Computed values

r²SCAN gives Ta2VCN2 in Cm (on the lattice of Ta2NbCN2) a bulk resistivity at room temperature of 53.0 μΩ-cm.

r²SCAN gives Zr$_2$WIn in P4/mmm, no. 123 a bulk resistivity at room temperature of 34.7 μΩ-cm.

GGA-PBEsol gives ordered Zr$_{0.5}$Ti$_{0.5}$Al$_3$ in P-6m2, no. 187 a bulk resistivity at room temperature of 30.0 μΩ-cm.

GGA-PBEsol gives TiNb$_2$Mo$_3$ in P4/mmm, no. 123 a bulk resistivity at room temperature of 11.7 μΩ-cm.

r²SCAN predicts that OsO$_2$ in P4$_2$/mnm, no. 136 (under +1.8% shear between [110] and [001]) has a bulk resistivity at room temperature of 19.4 μΩ-cm. Experimentally, unstrained OsO2 (P42/mnm) has a resistivity of 22.4 μΩ cm (single crystal, 295 K).

r²SCAN predicts that Mg$_3$Au$_2$Ag$_3$ in P-62m, no. 189 has a bulk resistivity at room temperature of 7.6 μΩ-cm.

GGA-PBEsol predicts that Ni$_3$Sn in I4/mmm, no. 139 has a bulk resistivity at room temperature of 7.2 μΩ-cm. In the lab, Ni3Sn (P63/mmc) shows a resistivity of 6.5 μΩ cm (single crystal, 300 K, resistivity with current along c).

GGA-PBEsol predicts that SrNiCuAl in R3m, no. 160 has a bulk resistivity at room temperature of 11.9 μΩ-cm.

r²SCAN gives ordered MoAs$_{0.4}$P$_{0.6}$ in P-6m2, no. 187 a bulk resistivity at room temperature of 13.7 μΩ-cm.

r²SCAN gives Cu7Si in Fm-3m a bulk resistivity at room temperature of 6.3 μΩ-cm.

GGA-PBEsol gives Nb$_2$ZrTiN$_4$ in P3m1, no. 156 a bulk resistivity at room temperature of 51.1 μΩ-cm.

GGA-PBEsol predicts that Sr2GaO4 in I4/mmm (remark: doubtful) has a bulk resistivity at room temperature of 202.4 μΩ-cm.

r²SCAN predicts that Sr2CdIn3 in Cm has a bulk resistivity at room temperature of 36.6 μΩ-cm.

r²SCAN predicts that LaScOs in P4/nmm, no. 129 has a bulk resistivity at room temperature of 45.6 μΩ-cm.

r²SCAN gives Zr$_2$Rh$_6$B in Fm-3m, no. 225 a bulk resistivity at room temperature of 15.5 μΩ-cm.

GGA-PBEsol predicts that Y$_3$Zn in P4/mmm, no. 123 has a bulk resistivity at room temperature of 59.8 μΩ-cm.

r²SCAN gives Rh in P6$_3$/mmc, no. 194 (-2% (0001) biaxial strain) a bulk resistivity at room temperature of 6.8 μΩ-cm. In experiments on unstrained Rh (Fm-3m), the resistivity is 4.3 μΩ cm (273 K, residual resistivity subtracted).

r²SCAN predicts that YAl in Pm-3m has a bulk resistivity at room temperature of 22.1 μΩ-cm.

r²SCAN gives Ta$_2$Nb$_2$CN$_3$ in Pmm2, no. 25 a bulk resistivity at room temperature of 38.4 μΩ-cm.

GGA-PBEsol gives HfZr$_3$C$_2$As$_2$ in P3m1, no. 156 a bulk resistivity at room temperature of 56.2 μΩ-cm.

GGA-PBEsol predicts that ReSi in P2$_1$3, no. 198 has a bulk resistivity at room temperature of 63.2 μΩ-cm.

GGA-PBEsol predicts that CaRu$_2$C$_2$ in Fddd, no. 70 has a bulk resistivity at room temperature of 30.8 μΩ-cm.

GGA-PBEsol gives Ni$_2$CoIn$_3$ in Cmmm, no. 65 a bulk resistivity at room temperature of 11.0 μΩ-cm.

r²SCAN gives Nb2CN in Cmc21 a bulk resistivity at room temperature of 24.3 μΩ-cm.

GGA-PBEsol predicts that BaSrZnGe in Amm2 (remark: doubtful) has a bulk resistivity at room temperature of 222.2 μΩ-cm.

GGA-PBEsol gives TiCu$_2$Ga in F-43m, no. 216 a bulk resistivity at room temperature of 25.1 μΩ-cm.

r²SCAN predicts that Cr3Si-type Mo$_3$Sn has a bulk resistivity at room temperature of 17.8 μΩ-cm.

GGA-PBEsol predicts that AuCu$_3$ in P6$_3$/mmc, no. 194 (using the PdCu$_3$ cell parameters) has a bulk resistivity at room temperature of 3.1 μΩ-cm. Experimentally, unstrained AuCu3 (Pm-3m) has a resistivity of 4.6 μΩ cm (ordered, slow cooled from 400 C, before irradiation).

r²SCAN predicts that MgZrSb in P4/nmm has a bulk resistivity at room temperature of 14.9 μΩ-cm.

r²SCAN predicts that LuTiSi in P4/nmm, no. 129 (using the LuTiGe cell parameters) has a bulk resistivity at room temperature of 44.9 μΩ-cm.

GGA-PBEsol gives LaZnAs in P3m1, no. 156 (using the LaAuAs cell parameters) (remark: doubtful) a bulk resistivity at room temperature of 109.6 μΩ-cm.

GGA-PBEsol predicts that ZrTi$_2$W in P4/mmm, no. 123 (remark: doubtful) has a bulk resistivity at room temperature of 66.6 μΩ-cm.